DFT results

compound & symmetry & case & theory & remark & result & lab value \\
\hline
MnFe$_2$Ga$_3$ & Cmmm, orthorhombic & - & r2SCAN & - & density of states within about 0.2 eV of the Fermi energy 0.472 states/eV per atom; near-E$_F$ spin polarization -39.03 %; largest atomic spin magnetic moment 3.091 Bohr magnetons & - \\
V2Pb & I4/mmm & - & PBEsol & - & cell volume per atom 16.2 Å3/atom & - \\
K$_5$BrI$_4$ & I4/mmm, tetragonal & - & PBEsol & - & C13 3.63 GPa; C33 30.75 GPa; C44 3.72 GPa; isotropic Poisson ratio (VRH) 0.282; polycrystalline longitudinal sound velocity 2.599 km/s; transverse wave speed c$_T$ in a polycrystalline solid 1.433 km/s & - \\
HgZn$_3$S$_2$Se$_2$ & Pm, monoclinic & ε_[100] = +3%, uniaxial & MACE-MPA-0 (machine-learned potential) & - & strain energy E$_s$ 6.063 meV atom⁻¹; σ (uniaxial, tension positive) 2.754 GPa & - \\
HfAuLi$_2$ & F-43m, cubic & - & PBEsol & - & min. optical phonon freq. at Γ (imag. as negative) 125.3 1/cm & - \\
Na$_3$SeO$_4$F & P-43m, cubic & - & SevenNet-0 (machine-learned potential) & - & B$_0$ 39 GPa & - \\
PbZn$_4$S$_4$Te & R3m, rhombohedral & - & r2SCAN & - & cell volume per atom 23.8 Å3/atom & - \\
CuO & F-43m & -1.2% uniaxial strain along [110] & LDA & - & min. optical phonon freq. at Γ (imag. as negative) 381.3 1/cm & - \\
SrGaP & P4/nmm & - & HSE06 & - & min. optical phonon freq. at Γ (imag. as negative) -57.50 1/cm & - \\
CuHg$_2$GaSe$_4$ & I-4, tetragonal & [110]–[001] shear strain: +0.75% & r2SCAN & - & strain energy E$_s$ 0.128 meV atom⁻¹; shear stress 0.217 GPa & - \\
Ni9Cu2Ag & C2/m & - & r2SCAN & - & net spin moment 0.51 μ_B/atom & - \\
CaZn$_2$ & Imma, orthorhombic & - & HSE06 & - & calculated band gap 0.00 eV & - \\
KrH$_2$ & P4$_2$/mnm, tetragonal & - & r2SCAN+rVV10 & - & electron band mass 0.76 m₀ & - \\
MgAl8 & I4/mmm & - & WC & doubtful & density of states within about 0.2 eV of the Fermi energy 0.372 states/eV per atom & - \\
TaTi$_2$N$_3$ & R32, rhombohedral & - & r2SCAN & - & cell volume per atom 10.1 Å3/atom & - \\
AgNCO & P21/m & -1.5% uniaxial strain along [100] & r2SCAN+D3(BJ) & - & cell volume per atom 14.1 Å3/atom & unstrained AgNCO (P21/m): volume = 14.89 Å³/atom (diffraction) \\